* CaZnTe2 (R-3m): PET-OMat-S (machine-learned potential) mean atomic volume 28.5 Å³/atom
* Os1 Se2 (Pnnm, #58): SevenNet-l3i5+D3(BJ) (machine-learned potential) mean atomic volume 18.3 Å³/atom [measured: Os1 Se2 (Pa-3): volume = 17.52 Å³/atom (diffraction)]
* Al1 Sn1 (P3m1, #156): DFT-LDA mean atomic volume 21.5 Å³/atom
* O3 S3 Sc4 (P2/m, #10): GGA-PBEsol mean atomic volume 15.4 Å³/atom
* B2 CoAl (Pm-3m, #221): GGA-PBEsol mean density of states in a window of roughly ±0.2 eV centred on EF 0.424 states/eV per atom, Fermi velocity averaged over the Fermi surface 3.219 10⁵ m/s
* Co7 Ge6 Hf4 (Im-3m, #229): DFT-LDA ρ_calc 11.48 g/cm3, average nearest-neighbor distance 2.458 Å, cell length a 7.675 Å, ⟨dNN⟩ (Hf site, 12-fold coordination) 2.738 Å
* Cu5 Mg1 S6 (Cm, #8): PET-OMat-S (machine-learned potential) (remark: without LO-TO splitting) highest Γ-point phonon frequency 349 1/cm
* In2SeS (P2/m): PBE+D3(BJ) energy relative to the P21/m ordering -2.838 meV per atom
* Ag4 O7 V2 (P-3m1, #164): r²SCAN mean atomic volume 15.6 Å³/atom
* Mo2 S3 Te5 W2 (Pm, #6), ε_[100] = -1.5%, uniaxial: DFT-LDA harmonic average of the effective mass of holes over crystal directions 2.628 m_0
* Hf3 Se8 V1, two-dimensional crystal: GGA-PBE (remark: doubtful) workfunction 5.45 eV
* Be1 S2 Sn1 (Cm, #8): DFT-LDA harmonic average of the effective mass of holes over crystal directions 0.450 m_0
* CdCuS2 (R3m): GGA-PBEsol mean atomic volume 20.5 Å³/atom
* C3 Ge2 Pb5 (P3m1, #156), under 1.5 GPa pressure: SCAN computed bandgap energy 0.00 eV
* NiAs-type FeTe, ε_[0001] = -0.5%, uniaxial: PBE+rVV10L mean density of states in a window of roughly ±0.2 eV centred on EF 0.815 states/eV per atom, Fermi velocity averaged over the Fermi surface 3.539 10⁵ m/s, spin polarization ratio near the Fermi energy -8.18 %, largest local magnetic moment (spin contribution) 1.552 μ_B [measured: unstrained FeTe (P4/nmm): ordered moment = 2 μB (for Fe)]
* As1 Ga5 Sb4 (I-4m2, #119), +2% (110) biaxial strain, out-of-plane dimension fixed: GGA-PBE average nearest-neighbor distance 2.677 Å, minimum distance from Ga to its nearest neighbors 2.599 Å, maximum distance from Ga to its first-shell neighbors 2.712 Å